Q: What does r²SCAN+SOC give for TiMo$_2$Al$_2$ in P4/mbm?
A: The volume per atom is 15 Å3/atom.

Task: estimate the GGA-PBEsol result for Zr$_2$AgNi$_3$In$_2$ in P$\bar{4}$m2 (uniaxially strained by +3% along [001]).
Answer: volume per atom 16 Å3/atom

Task: estimate the PET-OMat-S (machine-learned potential) result for W$_5$Te$_8$ in C2/m (uniaxially strained by -0.75% along [001]).
Answer: volume per atom 24 Å3/atom

Q: What does SevenNet-l3i5 (machine-learned potential) give for AgKMnTe2 in I-4m2?
A: The volume per atom is 31 Å3/atom.

Task: estimate the r²SCAN result for Sn6SSeTe4 in P-3m1.
Answer: volume per atom 30 Å3/atom

Q: What does SOGGA give for PtCo5Al6 in Cmmm?
A: The volume per atom is 12 Å3/atom.

Task: estimate the PET-OMAD-S (machine-learned potential) result for Cr$_4$Fe$_2$AlGa in Pmmn (biaxially strained by -1% in the (010) plane).
Answer: volume per atom 11 Å3/atom

Q: What does GGA-PBEsol give for Rh$_6$Pt in C2/m?
A: The volume per atom is 14 Å3/atom.

Q: What does r²SCAN give for EuHg in R$\bar{3}$m?
A: The volume per atom is 33 Å3/atom.
In experiments on EuHg (Pm-3m), the volume is 29.21 Å³/atom (diffraction).

Q: What does r²SCAN+D3(BJ) give for Zr$_3$VC$_3$N in R3m?
A: The volume per atom is 12 Å3/atom.

Task: estimate the DFT-LDA result for CuGa$_2$PS$_2$ in I$\bar{4}$m2 (uniaxially strained by +3% along [001]).
Answer: volume per atom 19 Å3/atom

Task: estimate the PET-OMat-S (machine-learned potential) result for MnCo$_5$Ga$_2$ in I4/mmm (biaxially strained by -1% in the (110) plane).
Answer: volume per atom 12 Å3/atom